GaIn2BP4 (space group No. 6), shear strain of +1.5% between the [010] and [001] directions by HSE06@PBE => computed minimum vertical band gap 0.811 eV
TiWAl4 (space group No. 38) by MACE-MPA-0 (machine-learned potential) (remark: without LO-TO splitting) => highest-frequency Γ mode without LO–TO splitting 342 cm⁻¹
Re3B (space group Cmcm) by GGA-PBE => a 2.902 Å, b-axis lattice constant 9.390 Å, unit cell dimension c 7.336 Å, calculated density 18.92 g cm⁻³, mean NN distance 2.234 Å, shortest Re–neighbor distance in the first coordination shell 2.219 Å; vs experiment: a = 2.89, b = 9.313, c = 7.258 Å (diffraction, on the paper's own axes), density 19.4 g/cm³
PbCaSn2O6 (space group P4/mmm) by PW91 => computed E_gap 1.26 eV
InNbS4 (space group No. 82) by GGA-PBEsol => volume per atom 26.1 A^3/atom
Co3PtNi3 (space group No. 160), -1% [0001] uniaxial strain by GGA-PBEsol => a 2.547 Å, unit cell dimension c 42.02 Å, calculated density 11.57 g cm⁻³, mean NN distance 2.442 Å, shortest Ni–neighbor distance in the first coordination shell 2.418 Å, d_max from Ni to its first coordination shell 2.629 Å
CoCu3 (space group Cmmm), +3% uniaxial strain along [100] by GGA-PBEsol => volume per atom 11.3 A^3/atom
GaAl5P6 (space group No. 8) by GGA-PBEsol => a 20.07 Å, b-axis lattice constant 3.868 Å, unit cell dimension c 6.691 Å, calculated density 2.647 g cm⁻³, mean NN distance 2.366 Å, conventional unit cell angle β 109.4 deg
Zn3Sb2 (space group No. 137) by GGA-PBE => volume per atom 25.7 A^3/atom
Li2PbWO6 (space group No. 83), fixed Li2TiWO6 cell by GGA-PBEsol => mean NN distance 1.949 Å, avg. NN distance at the Pb site (6 neighbors) 2.039 Å
Na3PS2Se2 (space group No. 9), Cc ordering by GGA-PBEsol (remark: doubtful: the cells may differ in a second way, such as a distortion that only some of them made, so their differences needn't come from the stated change) => formation energy -0.82 eV atom⁻¹
Pt, P = 4.5 GPa by EAM (force field) => volume per atom 14.8 A^3/atom; vs experiment: Pt (Fm-3m) at ambient pressure: volume 15.08 Å³/atom (diffraction)
CsPbI2Br (space group No. 123), P = 2 GPa by GGA-PBEsol (remark: without LO-TO splitting) => highest-frequency Γ mode without LO–TO splitting 141 cm⁻¹
Hf2WMoN4 (space group C2/m) by PET-OMAD-S (machine-learned potential) => volume per atom 10.7 A^3/atom
PtNi6 (space group No. 12), spins antiparallel between neighbouring (010) planes by DFT-LDA => magnetization M 0.00 μB/atom
MgSnO2 (space group P4mm), at 2 GPa by PBE0@PBE => computed E_gap 2.55 eV
Sr2ZrTiO6 (space group No. 123), P = 6 GPa by HSE03 => computed minimum vertical band gap 3.519 eV
Ga7AlN8 (space group P3m1), -2% biaxial strain in the (0001) plane by GFN1-xTB (tight binding) => ΔE vs. the undeformed cell 7.181 meV/atom, mean in-plane stress σ_∥ (positive = tensile) -4.609 GPa
W2VCrN4 (space group No. 25), +2% [100] uniaxial strain by optB88-vdW => computed E_gap 0.00 eV
monoclinic HfO2 (space group No. 14), -3% biaxial strain parallel to (010) by WC => harmonic mean of the directional hole effective masses 1.429 mₑ
monoclinic NaOH (space group P21/m) by PBE0@PBE => computed minimum vertical band gap 5.572 eV
Cu3Sn (space group No. 194), -1.5% [1-100] uniaxial strain by r²SCAN (remark: doubtful: the k-mesh, or the interpolation on it, may be too coarse) => ΔE vs. the undeformed cell 0.657 meV/atom
ZrPt3Si3Ge (space group No. 6) by PET-OMAD-S (machine-learned potential) => bulk modulus B_0 150 GPa
WMoCSi (space group No. 156), +2% biaxial strain parallel to (0001), zero out-of-plane strain by GGA-PBEsol => electronic DOS in a window of about ±0.2 eV centered on the Fermi energy 0.358 states/eV per atom, mean magnitude of the group velocity on the Fermi surface 4.210 10⁵ m/s, ΔE vs. the undeformed cell 17.87 meV/atom, mean in-plane stress σ_∥ (positive = tensile) 11.38 GPa